First-principles data

compound; symmetry; system; experiment; theory; remark; result
HfZr2S3Se3; Cm, no. 8; -; -; r2SCAN+D3(BJ); -; ΔH_f -1.7 eV per atom
In4GaAs3Sb2; Cm, no. 8; neutral In vacancy (VIn) (site 1 of 4), 30-atom cell; -; DFT (r2SCAN); -; "mean outward NN displacement Δr around the defect -0.376 Å; maximum host-atom displacement Δr_max 0.580 Å"
Ca4Mg; P-42_1c, no. 114; -; -; DFT (LDA); -; density of electronic states g(E) within roughly 0.2 eV on either side of the Fermi level 1.299 states/eV per atom
MgHN; Ama2; (110) surface, 5.3 Å film; -; LAK; -; calculated band gap 2.1 eV
KCoCl3; P63/mmc; (10-10) surface, 17.7 Å film; -; DFT-PBEsol; -; work function 4.7 eV
linzhiite (iron disilicide); -; Re replacing Fe (ReFe), 1 in 8; -; DFT-PBEsol; -; energy of substitution 1.2 eV
Ga4Al4N7P; Cm; neutral P-on-Ga antisite (site 3 of 4), 32-atom cell, from the pure elements; -; optB88-vdW; doubtful: it includes the strain energy of another functional's geometry; formation enthalpy 3.4 eV
Ca2Au3Bi; P6/mmm; Sr substituting for Ca (next to 12 Au and 2 Ca), 1 in 12; -; DFT (r2SCAN); -; energy of substitution -0.1 eV
Rb2CdSe2O6; R-3m, no. 166; S replacing O (SO), 1 in 24; undoped Rb2CdSe2O6 (R-3m): band gap = 4.75 eV (powder, UV-vis diffuse reflectance); hybrid DFT (HSE06); -; "calculated largest energy gap near the Fermi level 4.937 eV; calculated HOMO-LUMO gap 4.937 eV"
Ba2MgSeO6; Fm-3m; -; -; PBE0; -; calculated HOMO-LUMO gap 3.331 eV
Zr3ZnIn2; P4/mmm, no. 123; neutral O at an interstitial site (O_i), 24-atom cell, from the pure elements; -; optPBE-vdW; doubtful: it includes the strain energy of another functional's geometry; formation enthalpy -3.6 eV
K2NiF4-type C2S(100); -; 8.9 Å film; -; DFT-PBEsol; -; valence band maximum below the vacuum level 4.2 eV